Computed values

r2SCAN0 gives Pb₅Ge₃O₁₁ (P3) an isotropic shear modulus of 23.9 GPa, an isotropic Young's modulus of 59.1 GPa, an isotropic Poisson's ratio of 0.235, an elastic constant C11 of 70.7 GPa, an elastic constant C12 of 25.7 GPa and an elastic constant C13 of 14.5 GPa. Experimentally, it has a shear modulus of 23.91 GPa (trigonal, single crystal, 298 K, Hill average of single-crystal constants, adiabatic, resonance), a Poisson's ratio of 0.248 (trigonal, single crystal, 298 K, Hill average of single-crystal constants, adiabatic, resonance), a C11 of 68 GPa (298 K, ultrasonic), a C12 of 25.2 GPa (298 K, ultrasonic pulse superposition) and a C13 of 17.9 GPa (298 K, ultrasonic pulse superposition).
PBEsol predicts that zinc blende CuCl (F4̄3m) has an isotropic shear modulus of 11.2 GPa, an isotropic Young's modulus of 31.6 GPa, an isotropic Poisson's ratio of 0.416, an elastic constant C11 of 71.1 GPa, an elastic constant C12 of 58.5 GPa and an elastic constant C13 of 58.5 GPa. Experimentally, it has a shear modulus of 8.9 GPa, a Young's modulus of 24.8 GPa, a Poisson's ratio of 0.396 (zincblende, Hill average from single-crystal stiffnesses, ultrasonic pulse), a C11 of 45.4 GPa (sphalerite) and a C12 of 36.2 GPa (sphalerite, 300 K).